First-principles data

| Crystal | Symmetry | System | Theory | Remark | Result | measured |
|---|---|---|---|---|---|---|
| carbon monofluoride | P6_3mc | - | hybrid DFT (HSE06) | - | calculated direct band gap 4.68 eV | - |
| rubidium yttrium tantalum oxide RbY4TaO9 | P2_1/m | - | r2SCAN+rVV10, with faces that a learned potential relaxed and DFT didn't | - | formation energy of a 5 nm nanoparticle from MLIP-relaxed slabs (no DFT relaxation) -3.434 eV/atom | - |
| HfTa2Fe2CuInSb2 | Imm2 | - | DFT (r2SCAN) | - | shear modulus μ 85 GPa; Young's modulus of elasticity 215 GPa | - |
| La4Si4O13 | P-1 | start: HSE06 | G0W0 from HSE06 (with r2SCAN's spin-orbit coupling added) | - | lowest direct QP gap from one-shot GW on HSE06 with spin-orbit interaction included 7.00 eV; E_g^dir − E_g (HSE06+G0W0, with SOC) 0.00 eV | - |
| NaLiCuPO4 | P62 | - | hybrid DFT (HSE06) | - | enthalpy of formation -1.9 eV/atom | - |
| La3Cu5 intermetallic | Cmcm | - | DFT (r2SCAN) | the magnetic order is undecided | total magnetic moment per atom 0.0 μB per atom | - |
| cesium lanthanum silver selenide CsLa2AgSe4 | R3m | - | r2SCAN+rVV10 | - | V/N 32 A^3/atom | - |
| RbThIr3Ge3 | P4/nmm | - | r2SCAN+rVV10 | - | shear modulus μ 21 GPa; Young's modulus of elasticity 52 GPa | - |
| lithium indium telluride | I-42d | (110) facet, against: water | r2SCAN+rVV10 | - | ionization potential (semilocal DFT) 5.78 eV; electron affinity χ from a semilocal functional 3.69 eV | - |
| NaSrCaSiO4F | Ima2 | - | DFT (r2SCAN) | - | V/N 12 A^3/atom | - |
| Ni16AlSi7O32 | Cm | - | r2SCAN+U | - | enthalpy of formation -2.0 eV/atom | - |
| potassium bismuthate | P-3c1 | - | hybrid DFT (HSE06) | - | enthalpy of formation -1.1 eV/atom | - |
| Cs4Ga2(NH2)(OH)2F7 | P1 | - | hybrid DFT (HSE06) | - | enthalpy of formation -2.0 eV/atom | - |
| lithium indium niobium oxide Li13InNb14O28 | R3 | (0001) facet | DFT (r2SCAN) | - | E_surf 0.4 J/m^2 | - |
| β-gallium(II) sulfide | - | - | rev-vdW-DF2 | - | V/N 22 A^3/atom | volume 21.57 Å³/atom (diffraction) |
| ilmenite-type lithium metaarsenate | R-3 | - | r2SCAN+rVV10 | - | crystal density 4.60 g cm⁻³; E_compound − E_competing phases -63 meV per atom; atomisation energy per atom 4.40 eV/atom | LiAsO3 (C2/c): density 3.66 g/cm³ (single crystal, pycnometry) |
| KNa2LaPd6B2 | R-3m | - | DFT (r2SCAN) | - | area fraction of {0001} facets in the Wulff shape 62 % | - |
| moissanite-6H (silicon carbide) | - | (10-10) facet | DFT (r2SCAN) | - | E_surf 3.6 J/m^2 | SiC (hexagonal, P63mc): mean surface energy 3 J/m² |
| Ti4Ge3Sb5 | P-42m | (001) facet, slab: large | DFT (r2SCAN) | - | fluorine adsorption energy calculated with the r²SCAN functional -0.76 eV | - |
| GeSi8 | P2_1/m | - | hybrid DFT (HSE06) | - | calculated direct band gap 1.29 eV; calculated band gap in the presence of spin-orbit coupling 1.21 eV | - |
| Th3Mn intermetallic | Cmcm | - | DFT (r2SCAN) | - | K_0 55 GPa | - |
| tungsten molybdenum boride WMoB8 | P-6m2 | (0001) facet, slab: large | DFT (r2SCAN) | - | *H2O adsorption energy ΔE from r2SCAN -1.54 eV | - |
| Ag2CdSnSe2S2 | Pc | (010) facet | the study of adsorption in HSE06+D4 (starting from r2SCAN+rVV10's structures) | - | ΔE_ads of O (HSE06-D4) 2.39 eV; ΔE_ads of S (HSE06-D4) 0.74 eV; ΔE_O* − ΔE_S* at the HSE06-D4 level 1.65 eV | - |
| BiHf5Si5BO24 | Imm2 | - | r2SCAN+rVV10 | - | V/N 11 A^3/atom | - |
| NaLiCd2Al2F12 | I4_1/acd | - | r2SCAN+rVV10 | - | total magnetic moment per atom 0.0 μB per atom | - |
| ZnSc(PO4)F2 | Pna2_1 | - | hybrid DFT (HSE06) | - | calculated direct band gap 6.86 eV; crystal density 3.85 g cm⁻³; E_compound − E_competing phases 79 meV per atom | - |
| radium nickel carbide RaNiC2 | P4/nmm | - | r2SCAN+rVV10 | - | calculated VBM–CBM gap 0.3 eV | - |
| sodium bismuth oxide Na3Bi2O6 | P2 | - | hybrid DFT (HSE06) | - | calculated direct band gap 1.53 eV | - |
| K2Au2TiTe4 | I222 | - | hybrid DFT (HSE06) | - | calculated VBM–CBM gap 1.4 eV | - |
| CuAl2-type iron distannide | - | - | DFT (r2SCAN) | - | enthalpy of formation 0.1 eV/atom | - |
| CuTe2O4Br | Pca2_1 | antimony incorporated on the tellurium sublattice | r2SCAN+rVV10, against HSE06's band edges | - | donor ionization energy 2.20 eV; dopant acceptor level above the VBM 1.02 eV; deepest defect level measured from the nearest band edge 1.02 eV | - |
| calcium vanadium oxide Ca3VO4 | Cmmm | - | r2SCAN+U | - | maximum local magnetic moment 2.29 μB; magnetic polarization J 0.00 T; energy of the lowest non-ferromagnetic order relative to the ferromagnetic state -61 meV per magnetic atom | - |